Computed values

At the PBEsol level, a neutral Al vacancy defect in CaPt₃Al₂ [P6/mmm, No. 191] (36-atom cell) shows a density of states within about 0.4 eV of the Fermi energy of 0.348 states/eV per atom.
According to r2SCAN, a neutral Se vacancy in Pb3SnS2Se2 [Cmmm] (32-atom cell, from the pure elements) has a formation enthalpy of 2.27 eV.
At the HSEsol level, a (001) thin film of GaBr₂ (about 10 Å thick, with I for the outermost Br) shows a computed bandgap energy of 3.44 eV.
At the r2SCAN level, BaSrPt [F4̄3m, No. 216] shows an a-axis lattice constant of 7.531 Å.
According to DD-RSH-CAM, a neutral Se vacancy defect (next to 1 Ag and 1 Se) in CsAgSe₄ [P2₁2₁2₁, No. 19] (24-atom cell) has a computed maximum bandgap in the neighbourhood of the Fermi energy of 2.171 eV and a computed HOMO-LUMO gap of 2.171 eV. In the lab, undoped CsAgSe4 (P212121) shows a band gap of 1.63 eV (optical diffuse reflectance).
At the r2SCAN level, rock-salt USb(0 0 1) surface (12.2 Å film) (remark: doubtful: the run may have ended in a false, metastable or unconverged electronic or spin state) shows a surface energy σ of 0.92 J/m^2.
At the PET-OMat-S (machine-learned potential) level, VSn₂TaTe₇Se [Pm, No. 6] (remark: doubtful: it includes the strain energy of another functional's geometry) shows a VSn₂TaSe₈–VSn₂TaTe₈ mixing energy (P2/m endmembers as reference) of 7.664 meV atom⁻¹.
At the PET-OMat-S (machine-learned potential) level, Li₄Ga₄S₄TeSe₃ [P1, No. 1] shows a shear modulus (VRH average) of 19.87 GPa, a Young's modulus (Voigt–Reuss–Hill average) of 50.67 GPa, a highest Gamma-point phonon wavenumber of the calculated cell of 384.1 cm⁻¹, a LiGaSTe–LiGaSSe mixing energy (Cc endmembers as reference) of 4.802 meV atom⁻¹, a νH of 0.276 and a speed of sound (longitudinal, polycrystalline) of 4.208 km/s.
According to r2SCAN, a Ta dopant on a Se site in beta-InSe [P6₃/mmc, No. 194] (1 in 16) has a total magnetic moment per cell of 1 μ_B and a maximum local spin moment of 0.431 μ_B.
At the LDA level, As substituting for Cu in Cu2ZnSiSe4 [Pmn21] (1 in 8) (remark: doubtful: it includes the strain energy of another functional's geometry) shows a substitution energy E_sub of 2.37 eV.
At the HSE06 level, Al₂S₃ [I4₁md, No. 109] shows an a-axis lattice constant of 6.744 Å and a c of 10.63 Å.
According to PBEsol, PbGeTeO₆(112̄0) surface [P312, No. 149] (5.1 Å film) has a computed bandgap energy of 2.53 eV.
At the PBEsol level, a Pb dopant on a Pt site (next to 3 Al and 5 Ru) in Ru₃Pt₄NiAl₄ [Cm, No. 8] (1 in 12) shows a density of states within about 0.4 eV of the Fermi energy of 0.754 states/eV per atom.
According to r2SCAN, Ta₂RuPt(1 0 0) surface [I4/mmm, No. 139] (6.1 Å film) has a surface energy σ of 2.92 J/m^2.
According to PBEsol, RbSb(0 1 0) surface [P2₁/c, No. 14] (7.2 Å film) has a VBM depth below vacuum of 2.92 eV.
According to PBEsol+DMFT, V₂Ru₃ [I4/mmm, No. 139] has a highest long-lived on-site d-electron moment in the paramagnetic (PM) phase of 0.134 μ_B and an instantaneous d-shell moment (maximum over sites) of 1.775 μ_B.
According to PBEsol, F substituting for O (site 2 of 3) in Sr3Cu2O5 [Immm] (1 in 25) has a density of states within about 0.4 eV of the Fermi energy of 0.196 states/eV per atom.
According to PBEsol, Zr₂PtNiGe₄ [Pm, No. 6] has an a-axis lattice constant of 5.629 Å, a b lattice parameter of 3.791 Å and a c of 6.375 Å.
According to HSE06@PBE, BiSeI(0 1 0) surface [Pnma, No. 62] (6.3 Å film) has a VBM depth below vacuum of 6.06 eV. In experiments on BiSeI (Pnma), the ionisation energy is 6.3 eV (approximate; BiOI contamination observed on sample surface).
At the HSE06 level, B₂NP(1 1 0) surface [Pmc2₁, No. 26] (12.5 Å film) shows a surface energy σ of 0.45 J/m^2.
At the r2SCAN level, Pt substituting for Pd (site 1 of 5) in Pd7Ag5 [Pmm2] (1 in 21) shows a substitution energy E_sub of 0.08 eV.
At the HSE06 level, Al₂SnSe [I4̄2d, No. 122] shows a shear modulus (VRH average) of 27.94 GPa, a Young's modulus (Voigt–Reuss–Hill average) of 71.10 GPa, a C11 of 75.80 GPa, a C12 of 42.73 GPa, a C13 of 37.96 GPa and a C33 of 79.63 GPa.
At the r2SCAN+rVV10 level, a 2D form of Pb₂GeBr₆ [P3̄1m, No. 162] (2 layers) shows a cleavage energy of 0.17 J/m^2.
At the PBEsol level, a Fe dopant on a Sn site in Ti₂Sn [P6₃/mmc, No. 194] (1 in 12) shows a density of states within about 0.4 eV of the Fermi energy of 1.024 states/eV per atom.
At the PET-OMAD-S+D3(BJ) (machine-learned potential) level, Al₄Se₃STe₂ [Cm, No. 8] shows a shear modulus (VRH average) of 21.02 GPa, a Young's modulus (Voigt–Reuss–Hill average) of 50.38 GPa, a highest Gamma-point phonon wavenumber of the calculated cell of 454.6 cm⁻¹, an Al₂Se₂Te–Al₂S₂Te mixing energy (I41md endmembers as reference) of -0.030 meV atom⁻¹, a νH of 0.199 and a speed of sound (longitudinal, polycrystalline) of 3.677 km/s.
At the LDA level, a Rb dopant on a Cs site (8-fold site) in Cs₃MnH₅ [I4/mcm, No. 140] (1 in 12) shows a total magnetic moment per cell of 20 μ_B and a maximum local spin moment of 4.404 μ_B.
At the LDA level, Heusler-type Mn₃Si (remark: doubtful) shows a density of states within about 0.4 eV of the Fermi energy of 1.085 states/eV per atom, a near-EF spin polarization of 57.53 % and a maximum local spin moment of 2.101 μ_B. In experiments on it, the ordered moment is 1.72 μB (DO3, for Mn, B site).
At the LDA level, Ag₂SiSe₃(0 1 0) surface [Cmc2₁, No. 36] (10.8 Å film) shows an electron affinity of 4.59 eV.
According to r2SCAN+rVV10, V₄W₃Cr [P4/mmm, No. 123] has a V/N of 13.8 Å³ per atom.
According to PET-OMat-S (machine-learned potential), RhNi₃ [Pm3̄m, No. 221] has a bulk elastic modulus of 198 GPa.
At the HSE06 level, V₄WIr₅ [P4/mmm, No. 123] shows a density of states within about 0.2 eV of the Fermi energy of 0.715 states/eV per atom.
At the r2SCAN+D4 level, a neutral La vacancy (site 3 of 3) in La7Bi2SbN2 [I4/mmm] (24-atom cell) shows a density of states within about 0.4 eV of the Fermi energy of 0.695 states/eV per atom.